Calculated properties

AsHf2Mg2Sb (No. 63)
functional: PET-OMat-S (machine-learned potential)
shear modulus (VRH average): 31.73 GPa
VRH Young's modulus: 82.38 GPa
highest zone-center phonon frequency of the computed cell: 276.2 1/cm
ΔH_mix relative to MgHfSb (I4/mmm) and MgHfAs (I4/mmm): 21.46 meV per atom
Poisson's ratio (Voigt–Reuss–Hill average): 0.298
longitudinal sound speed in the polycrystalline material: 3.806 km/s

Zn2Al3GaSe8 (R-3m)
functional: DFT-PBEsol
shear modulus (VRH average): 34.06 GPa
VRH Young's modulus: 88.50 GPa
ΔH_mix relative to ZnGa2Se4 (Fd-3m) and ZnAl2Se4 (Fd-3m): 0.689 meV per atom
Poisson's ratio (Voigt–Reuss–Hill average): 0.299
longitudinal sound speed in the polycrystalline material: 4.819 km/s
polycrystalline transverse sound velocity: 2.579 km/s

Al2GaN6Sc3 (No. 8)
functional: DFT-PBEsol
shear modulus (VRH average): 68.25 GPa
VRH Young's modulus: 179.5 GPa
Poisson's ratio (Voigt–Reuss–Hill average): 0.315

CFLaN2 (No. 11)
functional: DFT (r2SCAN)
shear modulus (VRH average): 39.20 GPa
VRH Young's modulus: 103.1 GPa
Poisson's ratio (Voigt–Reuss–Hill average): 0.316
longitudinal sound speed in the polycrystalline material: 5.453 km/s
polycrystalline transverse sound velocity: 2.830 km/s
elastic Debye temperature θD: 396.7 K

Cu12W2Zn (No. 12)
functional: PET-OMat-S (machine-learned potential)
shear modulus (VRH average): 46.79 GPa
VRH Young's modulus: 127.2 GPa
highest zone-center phonon frequency of the computed cell: 256.4 1/cm
ΔH_mix relative to WCu4 (R-3m) and ZnCu4 (R-3m): 21.30 meV per atom
Poisson's ratio (Voigt–Reuss–Hill average): 0.359
longitudinal sound speed in the polycrystalline material: 4.541 km/s

Zr3RuZn2 (P4/mmm)
functional: PET-OMAD-S (machine-learned potential)
shear modulus (VRH average): 43.61 GPa
VRH Young's modulus: 117.4 GPa
elastic constant C11: 172.5 GPa
elastic constant C12: 105.3 GPa
elastic constant C13: 110.3 GPa
elastic constant C33: 146.6 GPa

AuMgPdZn5 (No. 12)
functional: PET-MAD-S 1.6 (machine-learned potential)
shear modulus (VRH average): 31.03 GPa
VRH Young's modulus: 83.12 GPa
highest zone-center phonon frequency of the computed cell: 330.2 1/cm
ΔH_mix relative to MgPd2Zn5 (Immm) and MgAu2Zn5 (Immm): 0.284 meV per atom
Poisson's ratio (Voigt–Reuss–Hill average): 0.339
longitudinal sound speed in the polycrystalline material: 3.816 km/s

Cl5ILi4Tl2 (No. 121)
functional: MACE-MPA-0 (machine-learned potential)
shear modulus (VRH average): 5.31 GPa
VRH Young's modulus: 14.34 GPa
highest zone-center phonon frequency of the computed cell: 402.4 1/cm
ΔH_mix relative to Li2TlI3 (P-4m2) and Li2TlCl3 (P-4m2): 24.21 meV per atom
Poisson's ratio (Voigt–Reuss–Hill average): 0.350
longitudinal sound speed in the polycrystalline material: 2.438 km/s

F6GaHgTl (No. 149)
functional: SevenNet-l3i5 (machine-learned potential)
shear modulus (VRH average): 8.59 GPa
VRH Young's modulus: 23.41 GPa
elastic constant C11: 60.99 GPa
elastic constant C12: 44.68 GPa
elastic constant C13: 17.48 GPa
elastic constant C33: 24.19 GPa

F8Fe2Hf (No. 121)
functional: DFT-PBEsol
shear modulus (VRH average): 31.59 GPa
VRH Young's modulus: 87.11 GPa
elastic constant C11: 146.4 GPa
elastic constant C12: 94.93 GPa
elastic constant C13: 101.0 GPa
elastic constant C33: 211.7 GPa

BaPt2Y (No. 123)
functional: PET-OMAD-S (machine-learned potential)
shear modulus (VRH average): 26.59 GPa
VRH Young's modulus: 71.40 GPa
elastic constant C11: 114.8 GPa
elastic constant C12: 55.05 GPa
elastic constant C13: 49.33 GPa
elastic constant C33: 144.2 GPa

Cr8Sn (No. 139)
functional: PET-OMat-S (machine-learned potential)
shear modulus (VRH average): 95.07 GPa
VRH Young's modulus: 229.9 GPa
elastic constant C11: 230.8 GPa
elastic constant C12: 95.87 GPa
elastic constant C13: 59.93 GPa
elastic constant C33: 292.4 GPa

Mg2NiO2S2 (No. 65)
functional: PET-OMat-S (machine-learned potential)
shear modulus (VRH average): 50.63 GPa
VRH Young's modulus: 127.8 GPa
highest zone-center phonon frequency of the computed cell: 648.8 1/cm
Poisson's ratio (Voigt–Reuss–Hill average): 0.262
longitudinal sound speed in the polycrystalline material: 6.711 km/s
polycrystalline transverse sound velocity: 3.809 km/s

In2AlGaS4 (C2)
functional: PET-OMat-S (machine-learned potential)
shear modulus (VRH average): 7.08 GPa
VRH Young's modulus: 18.32 GPa
highest zone-center phonon frequency of the computed cell: 445.4 1/cm
ΔH_mix relative to InAlS2 (P-1) and InGaS2 (P-1): 1.363 meV per atom
Poisson's ratio (Voigt–Reuss–Hill average): 0.293
longitudinal sound speed in the polycrystalline material: 2.598 km/s

AlCaZn3 (No. 107)
functional: PET-MAD-S 1.6 (machine-learned potential)
shear modulus (VRH average): 25.36 GPa
VRH Young's modulus: 66.76 GPa
elastic constant C11: 110.9 GPa
elastic constant C12: 17.43 GPa
elastic constant C13: 51.63 GPa
elastic constant C33: 81.82 GPa

Ag5Au2Cu (No. 25)
functional: EAM (force field)
shear modulus (VRH average): 35.08 GPa
VRH Young's modulus: 95.85 GPa
highest zone-center phonon frequency of the computed cell: 182.4 1/cm
ΔH_mix relative to Ag5Cu3 (Pmm2) and Ag5Au3 (Pmm2): -16.29 meV per atom
Poisson's ratio (Voigt–Reuss–Hill average): 0.366
longitudinal sound speed in the polycrystalline material: 3.631 km/s

BeSe3Zn2 (No. 156)
functional: PET-OMAD-S+D3(BJ) (machine-learned potential)
shear modulus (VRH average): 32.40 GPa
VRH Young's modulus: 84.44 GPa
Poisson's ratio (Voigt–Reuss–Hill average): 0.303
longitudinal sound speed in the polycrystalline material: 4.678 km/s
polycrystalline transverse sound velocity: 2.486 km/s
elastic Debye temperature θD: 305.3 K

AsIn6P5 (No. 157)
functional: PET-OMat-S+D3(BJ) (machine-learned potential)
shear modulus (VRH average): 29.71 GPa
VRH Young's modulus: 76.80 GPa
highest zone-center phonon frequency of the computed cell: 331.5 1/cm
ΔH_mix relative to InP (P63mc) and InAs (P63mc): 2.108 meV per atom
Poisson's ratio (Voigt–Reuss–Hill average): 0.292
HV (empirical estimate): 4.487 GPa

A15 W3Si (Pm-3n)
functional: PET-OMat-S (machine-learned potential)
shear modulus (VRH average): 151.1 GPa
VRH Young's modulus: 384.4 GPa
elastic constant C11: 609.5 GPa
elastic constant C12: 115.9 GPa
elastic constant C44: 107.6 GPa
Poisson's ratio (Voigt–Reuss–Hill average): 0.272

Cu7InO4 (No. 12)
functional: MACE-MPA-0 (machine-learned potential)
shear modulus (VRH average): 8.01 GPa
VRH Young's modulus: 23.08 GPa
Poisson's ratio (Voigt–Reuss–Hill average): 0.441

rocksalt indium(III) arsenide
functional: MACE-MPA-0 (machine-learned potential)
shear modulus (VRH average): 26.88 GPa
VRH Young's modulus: 70.64 GPa
elastic constant C11: 123.2 GPa
elastic constant C12: 33.36 GPa
elastic constant C44: 18.82 GPa
Poisson's ratio (Voigt–Reuss–Hill average): 0.314
experimental value: InAs (F-43m): shear modulus = 29.5 GPa (isotropic average of measured elastic constants), Young's modulus = 74 GPa, Poisson's ratio = 0.3

Br3HgRb (No. 12)
functional: PET-OMat-S (machine-learned potential)
shear modulus (VRH average): 3.08 GPa
VRH Young's modulus: 8.07 GPa
Poisson's ratio (Voigt–Reuss–Hill average): 0.309
longitudinal sound speed in the polycrystalline material: 1.609 km/s
polycrystalline transverse sound velocity: 0.847 km/s
elastic Debye temperature θD: 81.99 K

Ge2NbSi4W2 (No. 107)
functional: MACE-MPA-0 (machine-learned potential)
shear modulus (VRH average): 153.1 GPa
VRH Young's modulus: 375.9 GPa
elastic constant C11: 400.5 GPa
elastic constant C12: 156.1 GPa
elastic constant C13: 120.4 GPa
elastic constant C33: 477.0 GPa

AsCs2Ga2OP (No. 8)
functional: SevenNet-l3i5 (machine-learned potential)
shear modulus (VRH average): 9.71 GPa
VRH Young's modulus: 24.85 GPa
highest zone-center phonon frequency of the computed cell: 493.6 1/cm
ΔH_mix relative to Cs2Ga2As2O (C2/m) and Cs2Ga2P2O (C2/m): -4.451 meV per atom
Poisson's ratio (Voigt–Reuss–Hill average): 0.280
longitudinal sound speed in the polycrystalline material: 2.637 km/s